Computed values

crystal & space group & system & experiment & method & remark & result \\
\hline
ZrHf2SiO8 & Pmmm & - & - & SevenNet-0 (machine-learned potential) & - & largest normal-mode wavenumber at the simulation cell's Brillouin-zone center 858.2 cm^-1 \\
SiGe5P8 & Pm & - & - & r2SCAN & doubtful: it includes the strain energy of another functional's geometry & formation energy referenced to the P63/m phases of Si3P4 and Ge3P4 3.476 meV atom⁻¹ \\
chalcopyrite magnesium silicon arsenide & I-42d & - & band gap = 1.83 eV & PBEsol & - & calculated maximum gap around the Fermi energy 1.061 eV; calculated E_LUMO − E_HOMO 1.061 eV \\
InGaAlSb3 & P3m1 & (11-20) surface, 4.4 Å film & - & PBEsol & - & ionisation energy 5.0 eV \\
NiMg & Pm-3m & (110) surface, 12.8 Å film & - & LDA & - & calculated energy band gap 0.0 eV \\
manganese sulfide & Fm-3m & - & - & PBEsol & not the ground state & calculated energy band gap 0.0 eV \\
Ta3CN2 & Amm2 & (010) facet, 13.8 Å film & - & RPBE & doubtful: it includes the strain energy of another functional's geometry & surface formation energy 2.9 J m-2 \\
trirutile magnesium antimonate & - & (100) facet, 9.4 Å film & - & PBE & - & ionisation energy 8.2 eV \\
LuLa3O6 & P3m1 & (11-20) facet, 3.9 Å film & - & PBE & - & surface formation energy 0.8 J m-2 \\
MoNbN2 & P-6m2 & (11-20) facet, 5.8 Å film & - & PET-OMAD-S (machine-learned potential) & - & surface formation energy 2.4 J m-2 \\
α-GeSe & Pnma & sheet, 1 layer & - & rev-vdW-DF2 & doubtful & cleavage energy E_cl 0.5 J m-2 \\
orthorhombic TiNiSi & Pnma & (100) surface, 9.1 Å film & - & PBEsol & - & surface formation energy 3.0 J m-2 \\
GaAlO3 & R3 & neutral Ga vacancy (6-fold site), 40-atom cell, from the pure elements & - & r2SCAN & doubtful: it includes the strain energy of another functional's geometry & energy of formation 10.3 eV \\
Ge2Si & Pmn21 & (100) facet, 4.0 Å film, hydrogen-capped & - & TPSS & - & ionisation energy 5.1 eV \\
6R-tantalum disulfide & - & isolated sheet, 1 layer & - & PBEsol & - & density of states N(E) averaged over approximately E_F ± 0.2 eV 0.493 states/eV per atom \\
Ga3P2As & P3m1 & - & - & WC & - & volume per atom 21 Å^3/atom \\